First-principles data

Task: estimate the GFN1-xTB (tight binding) result for Co3NiSi8 (#65) (uniaxial strain ε = +2% along [100]).
Answer: volume per atom 14 Å³ per atom

Q: What does DFT (PBEsol) give for Ta10Ge5Si (#42)?
A: The volume per atom is 16 Å³ per atom.

Task: estimate the DFT (PBEsol) result for CoFe (#65) (uniaxial strain ε = +0.5% along [001]).
Answer: volume per atom 11 Å³ per atom
In the lab, unstrained CoFe (Pm-3m) shows a volume of 11.66 Å³/atom (diffraction).

Task: estimate the PET-OMat-S (machine-learned potential) result for K2NiF4-type barium orthoplumbate (under 5 GPa pressure).
Answer: volume per atom 18 Å³ per atom
As measured, Ba2PbO4 (I4/mmm) at ambient pressure has a volume of 17.53 Å³/atom (diffraction).

Q: What does PET-OMAD-S (machine-learned potential) give for CdZnSSe (#156) (under 2 GPa pressure)?
A: The volume per atom is 23 Å³ per atom.

Q: What does SevenNet-l3i5 (machine-learned potential) give for InTlTeSe (#46)?
A: The volume per atom is 33 Å³ per atom.

Task: estimate the DFT (PBEsol) result for Li6InAuS4 (#148).
Answer: volume per atom 18 Å³ per atom

Task: estimate the PBE+D3(BJ) result for VTi2S2Se4 (#12).
Answer: volume per atom 19 Å³ per atom

Q: What does PET-OMat-S (machine-learned potential) give for NaLiTaO2 (#8)?
A: The volume per atom is 13 Å³ per atom.

Task: estimate the DFT (r2SCAN) result for CaPbHfTiO6 (#6) (under 12 GPa pressure) (remark: doubtful: the cells may differ in a second way, such as a distortion that only some of them made, so their differences needn't come from the stated change).
Answer: volume per atom 12 Å³ per atom

Task: estimate the DFT (PBEsol) result for cupric oxide (#194).
Answer: volume per atom 12 Å³ per atom
When CuO (C2/c) is measured, the volume is 10.11 Å³/atom (diffraction).

Task: estimate the SevenNet-0 (machine-learned potential) result for W2V2Ge3Si5 (Pm).
Answer: volume per atom 14 Å³ per atom

Q: What does DFT (PBEsol) give for BiInGa2O6 (#146)?
A: The volume per atom is 12 Å³ per atom.

Task: estimate the DFT (PBEsol) result for Na2Si2O5 (P4/mmm) (+1% biaxial strain in the (100) plane).
Answer: volume per atom 10 Å³ per atom
Experiment gives unstrained Na2Si2O5 (P21/c) a volume of 12.80 Å³/atom (diffraction).

Task: estimate the Stillinger-Weber (force field) result for Cd2Zn4S3Te3 (Cm).
Answer: volume per atom 26 Å³ per atom

Task: estimate the PET-MAD-S 1.6 (machine-learned potential) result for YAgMg (P-62m).
Answer: volume per atom 23 Å³ per atom
When YAgMg (P-62m) is measured, the volume is 23.37 Å³/atom (diffraction).

Q: What does DFT (LDA) give for Re2S3Se (Cm)?
A: The volume per atom is 18 Å³ per atom.

Q: What does DFT (PBE) give for Sr2ZrNbO6 (I4/m) (+2.4% biaxial strain in the (100) plane)?
A: The volume per atom is 14 Å³ per atom.

Q: What does DFT (r2SCAN) give for HP3-silicon disulfide ((001) biaxial strain, ε = +0.8%)?
A: The volume per atom is 22 Å³ per atom.
In experiments on unstrained SiS2 (I-42d), the volume is 21.34 Å³/atom (diffraction).

Task: estimate the EAM (force field) result for Ni2Cu5 (C2/m).
Answer: volume per atom 12 Å³ per atom

Q: What does DFT (PBE) give for Hf3SnO8 (Amm2) (+0.75% uniaxial strain along [001])?
A: The volume per atom is 12 Å³ per atom.

Task: estimate the PET-MAD-S 1.6 (machine-learned potential) result for HfWN2 (#174).
Answer: volume per atom 12 Å³ per atom

Q: What does DFT (r2SCAN) give for In5AlN6 (P-4m2)?
A: The volume per atom is 15 Å³ per atom.

Q: What does PET-OMat-S (machine-learned potential) give for Sc2InN3 (#164) (under 1.5 GPa pressure)?
A: The volume per atom is 12 Å³ per atom.